Computed values

tetragonal YNbO4 (space group P-4m2) by HSE06@PBE -> calculated lowest direct bandgap 4.097 eV [expt.: YNbO4 (C2/c): band gap 4.1 eV]
rhombohedral Pb3AsPO8 (space group R3m) by rev-vdW-DF2 -> calculated lowest direct bandgap 3.178 eV
cubic SrCaHfZrO6 (space group F-43m) by HSE -> calculated lowest direct bandgap 5.068 eV
orthorhombic RuTeSe (space group Pmn21) by GW (G0W0 from PBE) -> calculated lowest direct bandgap 1.267 eV
monoclinic GeSi2 (space group Cm), +0.8% uniaxial strain along [010] by GFN1-xTB (tight binding) -> calculated lowest direct bandgap 0.413 eV
trigonal Hf2TiO6 (space group P-3m1) by r²SCAN -> calculated lowest direct bandgap 2.421 eV
trigonal Cd5HgS5Se (space group P31m) by PBEsol+D3(BJ) -> calculated lowest direct bandgap 0.646 eV
trigonal SnSi5C6 (space group P3m1), at 1.5 GPa by HSE06@PBE -> calculated lowest direct bandgap 3.356 eV
trigonal MgZn2S3 (space group P3m1) by GW (G0W0 from PBE) -> calculated lowest direct bandgap 3.775 eV
monoclinic GeSi3 (space group Pm) by GFN1-xTB (tight binding) -> calculated lowest direct bandgap 0.364 eV
In3Ga2P5 (space group I-4m2), +1.2% uniaxial strain along [100] by GGA-PBE -> calculated lowest direct bandgap 0.645 eV
rhombohedral NaPt2S3 (space group R-3m) by HSE06@PBE -> calculated lowest direct bandgap 1.874 eV
orthorhombic CuBiSeCl2 (space group Cmcm), +2.4% biaxial strain in the (001) plane by r2SCAN+D4 -> calculated lowest direct bandgap 0.845 eV [expt.: unstrained CuBiSeCl2 (Pnma): band gap 1.33 eV (powder, 300 K, diffuse reflectance)]
monoclinic HfSnTe2Se2 (space group C2), +1.5% uniaxial strain along [100] by GW (G0W0 from PBE) -> calculated lowest direct bandgap 1.384 eV
monoclinic Sc4AlGaN6 (space group C2/m), +2.4% biaxial strain in the (001) plane, other dimensions held by PBEsol0 -> calculated lowest direct bandgap 3.350 eV
InAlO3 (space group R3c), +1% biaxial strain in the (10-10) plane by HSE06@PBE -> calculated lowest direct bandgap 3.735 eV
orthorhombic Sr2ZrHfO6 (space group Amm2) by PBEsol+U -> calculated lowest direct bandgap 3.773 eV
Ga3AlAs2P2 (space group Cm) by HSE -> calculated lowest direct bandgap 2.129 eV
orthorhombic Ga2Al2PAs3 (space group Amm2) by r2SCAN+D3(BJ) -> calculated lowest direct bandgap 1.613 eV
monoclinic MgCd5O6 (space group Cm) by HSE06@PBE -> calculated lowest direct bandgap 1.356 eV
monoclinic ZnCdW2O8 (space group P2), +1.6% uniaxial strain along [100] by r²SCAN -> calculated lowest direct bandgap 3.431 eV
monoclinic Hf2ZrS6 (space group C2/m), +1% biaxial strain in the (001) plane, other dimensions held by HSE06@PBE -> calculated lowest direct bandgap 1.976 eV
rhombohedral Al2PAs (space group R3m) by GGA-PBE -> calculated lowest direct bandgap 2.106 eV
monoclinic ScGa3O6 (space group Cm), +1% biaxial strain in the (001) plane by mBJ -> calculated lowest direct bandgap 4.803 eV